Calculated properties

Formula  Space group  Case  Functional  Remark  Result  experiment
tetragonal lead(II) titanate  -  +3.6% uniaxial strain along [001]  SevenNet-l3i5 (machine-learned potential)  -  strain energy Es 1.904 meV atom⁻¹; tension-positive uniaxial stress 1.236 GPa  -
PtFeGeSi  P21  -  DFT (r2SCAN)  doubtful  computed E_gap 0.0 eV  -
YNbO4 (yttrium orthoniobate)  P2/c  +1% biaxial strain in the (010) plane  RPBE  -  cell volume per atom 13 Å^3/atom  unstrained YNbO4 (C2/c): volume = 12.22 Å³/atom (diffraction)
ordered In0.5Al0.5Sb  P-4m2  +1% uniaxial strain along [100], other dimensions held  PBE+D3(BJ)  without LO-TO splitting  top zone-centre optical mode 309 cm-1  -
Ti2PbBaO6  Pmm2  -  BLYP  doubtful: it includes the strain energy of another functional's geometry  heat of formation -2.9 eV/atom  -
willemite-II trisilicon tetranitride  -  +2% uniaxial strain along [111], other dimensions held  PET-OMAD-S (machine-learned potential)  -  lowest zone-centre optic mode frequency (negative when imaginary) 263.5 cm-1  -
Ag5PS4Cl2  Amm2  +1.6% biaxial strain in the (010) plane, other dimensions held  DFT-LDA  -  electron band mass 0.22 m_0  -
NiCoGeSi  Pmc21  -3% uniaxial strain along [001]  PET-MAD-S 1.6 (machine-learned potential)  -  cell volume per atom 12 Å^3/atom  -
Ti3MoAl8  Imm2  -1% uniaxial strain along [100]  DFT (PBEsol)  -  unit-cell edge length a 3.870 Å; b-axis lattice constant 3.933 Å; lattice constant c 24.15 Å; volumetric mass density 4.114 g/cm^3; mean nearest-neighbor separation 2.682 Å; d_min(Al–first shell) 2.639 Å  -
MnKCsF6  F-43m  on the lattice of CsRbMnF6  PBEsol+U  -  net magnetic moment μ 0.3 Bohr magnetons per atom  -
ordered WTe0.5Se1.5  -  2D sheet  Stillinger-Weber (force field)  without LO-TO splitting  top zone-centre optical mode 353 cm-1  -
TiNbN2  P4/mmm  -  rev-vdW-DF2  -  bulk modulus K 298 GPa  -
AsSe (arsenic monoselenide)  Fm-3m  -  MACE-MPA-0 (machine-learned potential)  -  cell volume per atom 22 Å^3/atom  AsSe (P21/c): volume = 26.63 Å³/atom (diffraction)
ordered Ge0.4Si0.6  Imm2  -  DFT-LDA  -  cell volume per atom 21 Å^3/atom  -
NaBiS2  I41/amd  -  DFT (PBE)  doubtful: it includes the strain energy of another functional's geometry  total-energy difference E − E_P4/mmm -71.55 meV atom⁻¹  -
BaSrTi2O6 (BST 50/50)  Cm  -  DFT (PBE)  doubtful: it includes the strain energy of another functional's geometry  heat of formation -3.1 eV/atom  -